DFT results

[r2SCAN] NaPH₂ (space group I-4): crystal density = 1.16 g/cm^3, cohesive energy = 2.53 eV atom⁻¹
[r2SCAN] SnCo₂Cu₂S₅ (space group C2): enthalpy of formation = -0.47 eV atom⁻¹
[r2SCAN] Fe₅NaO₈ (space group R3m): crystal density = 4.71 g/cm^3, E_hull (compound itself excluded from the hull) = 52 meV per atom, cohesive energy = 5.03 eV atom⁻¹
[r2SCAN] Tc₃Nb₃Rb₂Te₆ (space group P-6): magnetic moment = 0.00 μB/atom
[PBE] Cr2RhPt (space group P4/mmm): crystal density = 12.14 g/cm^3, E_hull (compound itself excluded from the hull) = -10 meV per atom, cohesive energy = 5.10 eV atom⁻¹, DOS at E_F = 1.04 per eV per atom
[r²SCAN+U] Mn₅F₁₂ (space group P312): volume = 12.7 Å³/atom
[r²SCAN+U] CePO₄ (space group Cmcm): volume = 13.7 Å³/atom [observed: CePO4 (P21/c): volume 12.50 Å³/atom (diffraction)]
[PBE] Sr₂NO₆H₃ (space group P-62m): calculated E_g (direct) = 3.45 eV
[r2SCAN] Ba2CuPdO4 (space group P21/m): calculated E_gap = 0.32 eV
[r²SCAN+U] Sr2FeO4 (space group Cmce) (remark: the magnetic order is undecided): largest site-resolved magnetic moment = 3.39 Bohr magnetons, spontaneous magnetization = 0.50 T, lowest energy among non-FM spin configurations, referenced to FM = 1 meV per magnetic atom [observed: Sr2FeO4 (I4/mmm): ordered moment 2.65 μB (for Fe, 1.8 K, neutron powder diffraction)]
[r²SCAN+U] NiKF₂ (space group P4/mmm): calculated E_g (direct) = 1.74 eV
[LDA] AlWTi₂ (space group Fm-3m), compare: structure: calculated LDA band gap = 0.00 eV